## Cd2Zr3O8 (C2/m, No. 12), under biaxial strain of +0.5% in the (010) plane
HSE06 results
calculated minimum direct energy gap: 4.905 eV
ΔE vs. the undeformed cell: 0.385 meV atom⁻¹
mean in-plane stress (negative in compression): 1.123 GPa

## MnFe2PtNi2 (Pmmm, No. 47)
TASK results
magnetic moment: 1.96 μ_B/atom

## LaGd2SnO (P4/mmm)
r2SCAN results
remark: not the ground state
mean atomic volume: 23.9 A^3/atom

## Lu3CAs (Cmcm)
HSE06 results
ΔEf: -0.90 eV atom⁻¹

## Pb3ZrTiRuO9 (Amm2, No. 38), under biaxial strain of +1.2% in the (100) plane
WC results
calculated energy gap: 0.00 eV

## quicklime (Pm-3m, No. 221), under 4 GPa pressure
HSE06 results
mean atomic volume: 12.0 A^3/atom
expt.: CaO (Fm-3m) at ambient pressure: volume 13.97 Å³/atom (293 K, diffraction)

## NbCd3 (Pm-3m, No. 221)
WC results
ΔEf: 0.08 eV atom⁻¹

## Cd2BiPO6 (Cmc21, No. 36)
PBEsol results
remark: doubtful: two programs disagree under PBEsol
directional harmonic mean hole mass ⟨1/mh*⟩⁻¹: 2.694 mₑ

## GdNiSb2 (P4/nmm, No. 129)
PBEsol results
lattice parameter a: 4.312 Å
c-axis length: 9.339 Å
calculated density: 8.790 g cm⁻³
mean nearest-neighbour distance: 2.801 Å

## ordered Ga2.5Al0.5NAs2 (Cm, No. 8), uniaxially strained by +3% along [001], zero transverse strain
MS-B86bl results
density of states within about 0.4 eV of the Fermi energy: 0.035 states/eV per atom

## TiNb3S4Se4 (P3m1), at 4.5 GPa
r2SCAN+D3(BJ) results
lattice parameter a: 3.354 Å
c-axis length: 23.75 Å
calculated density: 5.530 g cm⁻³
mean nearest-neighbour distance: 2.484 Å
shortest Ti nearest-neighbour distance: 2.395 Å
maximum first-shell bond length around titanium: 2.549 Å

## zirconium germanate (R-3m, No. 166)
PBE0@PBE results
calculated minimum direct energy gap: 4.193 eV